Calculated properties

formula, symmetry, case, theory, remark, calculated band gap [eV], experimental value
Mg2CaCl6, -, sheet, HSE, -, 7.1, -
Ga2AsP, Cm, -, GGA-PBE, -, 1.1, "Ga2AsP (alloy, F-43m): band gap 2.0 eV (300 K)"
vanadium dioxide (VO2), -, "(100) film, with a thickness of about 9 Å", PBEsol+U, -, 0.0, -
InGaSb2(010), Cm, 8.6 Å thin film, DFT-LDA, -, 0.0, "bulk Ga0.5In0.5Sb (alloy, F-43m): band gap 0.34 eV"
antiperovskite rubidium auride oxide, -, -, GGA-PBEsol, doubtful: the gap is so narrow that the bands may be crossed or inverted, 0.1, -
Al2Ti, Fm-3m, "(111) surface, 14.2 Å film", GGA-PBEsol, -, 0.0, -
Pb2SSe, Pmn21, -, rSCAN, -, 0.5, "PbS0.5Se0.5 (alloy, Fm-3m): band gap 0.33 eV (300 K)"
nickel monoaluminide (NiAl), P6/mmm, -, DFT-LDA, -, 0.0, "NiAl (CsCl structure, Pm-3m): band gap 0 eV (metallic, no gap)"
vacancy-ordered double perovskite cesium hexachloroplumbate(IV), -, "(110)-oriented surface, 11.5 Å thin film", HSE06@PBE, -, 2.5, -
alpha-tin monoxide, -, -, r²SCAN, doubtful: the gap is so narrow that the bands may be crossed or inverted, 0.1, band gap 0.7 eV
HfSn2GeO8, P2/m, -, DFT-LDA, -, 1.4, -
lonsdaleite (C), P63/mmc, -, HSEsol, -, 4.2, "C (diamond, Fd-3m): band gap 5.47 eV (undoped)"